[DFT-PBEsol] chalcopyrite AgGaSe2, (001) biaxial strain, ε = +3%: volume = 24.8 Å³ per atom [measured: unstrained AgGaSe2 (I-42d): volume = 24.42 Å³/atom (diffraction)]
[PET-OMat-S (machine-learned potential)] w-BN: volume = 6.0 Å³ per atom [measured: BN (F-43m): volume = 5.91 Å³/atom (diffraction)]
[Stillinger-Weber (force field)] R8 Si in R-3: volume = 18.0 Å³ per atom [measured: Si (Fd-3m): volume = 20.02 Å³/atom (diffraction)]
[DFT (LDA)] trigonal Cd2HgTe3 in P3m1: volume = 33.7 Å³ per atom
[SevenNet-0 (machine-learned potential)] trigonal As3BGa2 in P3m1, under 1.5 GPa: volume = 19.5 Å³ per atom
[PET-MAD-S 1.6 (machine-learned potential)] monoclinic CNNbTi in Cm, (001) biaxial strain, ε = +0.75%: volume = 10.6 Å³ per atom
[PBE+D3(BJ)] trigonal HfS2Se2Sn in P3m1: volume = 23.6 Å³ per atom
[PET-OMat-S (machine-learned potential)] hexagonal Ge3Pb in P63mc: volume = 28.7 Å³ per atom
[DFT-PBEsol] Ni3Ga in Pm-3m: volume = 11.0 Å³ per atom
[PBE+D3(BJ)] MgSnZn2O4 in C2/m, at 4 GPa: volume = 11.4 Å³ per atom
[DFT-PBE] tetragonal Nb3Ru4Ti in P4/mmm, (001) biaxial strain, ε = -1.2%: volume = 15.5 Å³ per atom
[PET-MAD-S 1.6 (machine-learned potential)] cubic K in Fm-3m: volume = 76.7 Å³ per atom [measured: K (Im-3m): volume = 71.77 Å³/atom (66 K, diffraction)]
[DFT-r2SCAN] ZnCd3O4 in P-43m, +1.5% uniaxial strain along [001]: volume = 15.2 Å³ per atom
[WC] tetragonal Ni2Ta in I4/mmm: volume = 12.9 Å³ per atom [measured: volume = 13.23 Å³/atom (diffraction)]
[PET-MAD-S 1.6 (machine-learned potential)] rhombohedral CdS2Zn in R3m: volume = 22.4 Å³ per atom
[PET-MAD-S 1.6 (machine-learned potential)] delafossite AgN2Ta, (11-20) biaxial strain, ε = +1%: volume = 13.7 Å³ per atom
[DFT (LDA)] monoclinic As3In4Sb in Cm: volume = 29.3 Å³ per atom
[SevenNet-0 (machine-learned potential)] monoclinic Mo2N3W in C2/m, ε_[001] = -1.2%, uniaxial: volume = 10.2 Å³ per atom
[DFT-PBEsol] rhombohedral LaNi3 in R-3m, ε_[1-100] = -1%, uniaxial: volume = 14.6 Å³ per atom [measured: unstrained LaNi3 (R-3m): volume = 15.56 Å³/atom (diffraction)]
[PET-OMat-S+D3(BJ) (machine-learned potential)] trigonal Cd4Se3Te in P3m1, ε_[0001] = -3%, uniaxial: volume = 29.8 Å³ per atom
[MACE-MPA-0 (machine-learned potential)] LiSbS2 in C2/c, +0.5% biaxial strain in the (100) plane: volume = 21.6 Å³ per atom
[PET-MAD-S 1.6 (machine-learned potential)] trigonal C6Si5Ta in P3m1: volume = 11.0 Å³ per atom
[DFT-PBEsol] monoclinic MgO3Zn2 in Cm: volume = 11.9 Å³ per atom
[DFT-PBE] W in Fm-3m: volume = 16.5 Å³ per atom [measured: W (Im-3m): volume = 15.85 Å³/atom (diffraction)]